1. trigonal Al6SbAs5 (space group P3m1): r2SCAN meta-GGA calculated smallest direct gap 1.325 eV
2. monoclinic Ge4SeSTe2 (space group P2/m): DFT (PBEsol) bulk modulus 62 GPa
3. tetragonal calcium titanium trioxide (space group I4/mcm), +1.2% biaxial strain parallel to (001): SevenNet-l3i5 (machine-learned potential) volume 11.7 Å³ per atom [expt.: unstrained CaTiO3 (I4/mcm): volume = 11.76 Å³/atom (298 K, diffraction)]
4. cubic K2TaSbO6 (space group Fm-3m): DFT (PBE) volume 13.0 Å³ per atom
5. ReSbBr (space group P-6m2): r2SCAN meta-GGA (remark: doubtful: it includes the strain energy of another functional's geometry) energy of formation 0.51 eV per atom
6. orthorhombic NaSi2N3 (space group Cmc2_1), -0.8% axial strain in the [010] direction: PET-OMAD-S (machine-learned potential) volume 10.6 Å³ per atom [expt.: unstrained NaSi2N3 (Cmc21): volume = 10.59 Å³/atom (293 K, diffraction)]
7. fcc elemental cadmium: vdW-DF-cx volume 21.1 Å³ per atom [expt.: Cd (P63/mmc): volume = 21.59 Å³/atom (diffraction)]
8. rock-salt zirconium(III) nitride: r2SCAN meta-GGA bulk modulus 264 GPa [expt.: bulk modulus = 216 GPa (single crystal, from measured single-crystal elastic constants)]
9. hexagonal LaHg5 (space group P6/mmm): PET-OMat-S (machine-learned potential) (remark: doubtful: it relaxed to a cell whose proportions differ from the given one's by over 8%) energy of formation -0.15 eV per atom
10. trigonal VPd2Te4Se2 (space group P3m1): PBE+D3(BJ) density of states within about 0.2 eV of the Fermi level 0.591 states/eV per atom, spin polarisation near the Fermi level 49.11 %, largest spin moment on one atom 1.625 μB
11. cubic ordered In0.75Ga0.25P (space group P-43m), biaxially strained by -3% in the (001) plane, cell otherwise fixed: PW91 hole mass (harmonic mean over directions) 0.194 m_e
12. orthorhombic WZrSe4 (space group Pmn2_1): LAK (remark: doubtful: it includes the strain energy of another functional's geometry) energy of formation -0.73 eV per atom
13. caesium silver bismuth bromide double perovskite, biaxially strained by -2.4% in the (001) plane, cell otherwise fixed: DFT (PBEsol) energy relative to the unstrained cell 9.208 meV/atom, mean in-plane stress, positive in tension -1.868 GPa
14. tetragonal KAgO (space group I4/mmm): PBE+D4 hole mass (harmonic mean over directions) 2.827 m_e
15. tetragonal Ag2In2SnSb (space group P-4m2): RPBE volume 27.4 Å³ per atom
16. tetragonal KLaZr2O6 (space group I-42m), +4.5% biaxial strain parallel to (100): PBE0@PBE calculated smallest direct gap 6.186 eV
17. monoclinic WTi3Si3Ge (space group Pm), biaxially strained by +2.4% in the (001) plane, cell otherwise fixed: DFT (PBE) calculated band gap 0.00 eV
18. LuTaO4 (space group P2/c), +3% biaxial strain in the (001) plane, other dimensions held: PET-OMAD-S (machine-learned potential) energy relative to the unstrained cell 17.57 meV/atom, mean in-plane stress, positive in tension 6.678 GPa
19. antifluorite dimagnesium silicide: revPBE+D3(BJ) energy of formation -0.16 eV per atom [expt.: formation enthalpy = -63.59 kJ/mol (cubic)]
20. SnSi4Ge5 (space group I-4m2), -3.6% biaxial strain in the (001) plane, other dimensions held: DFT (PBEsol) energy relative to the unstrained cell 34.98 meV/atom, mean in-plane stress, positive in tension -7.376 GPa
21. triclinic In4NPAs2 (space group P1), 54% unlike-species pairs, Cm ordering: r2SCAN+D3(BJ)-ATM calculated band gap 0.00 eV
22. orthorhombic Ba2TiPbO6 (space group Amm2): MACE-MPA-0+D3(BJ) (machine-learned potential) shear modulus (Hill average) 54.53 GPa, Young's modulus (Hill average) 137.5 GPa, Poisson's ratio (Hill average) 0.261, longitudinal speed of sound in a polycrystal 4.905 km/s, transverse speed of sound in a polycrystal 2.791 km/s, elastic Debye temperature 375.8 K
23. rhombohedral ordered In0.75Ga0.25Sb (space group R3m), +0.75% axial strain in the [0001] direction: PET-MAD-S 1.6 (machine-learned potential) energy relative to the unstrained cell 0.410 meV/atom, uniaxial stress, positive in tension 0.541 GPa
24. antiperovskite Co3SnC (space group Pm-3m): DFT (PBEsol) density 9.368 g/cm³, mean distance to the nearest neighbour 2.053 Å, lattice constant a 3.792 Å, mean distance from the Co site to its 2 nearest neighbours 1.896 Å [expt.: a = 3.812 Å (298 K, powder X-ray diffraction)]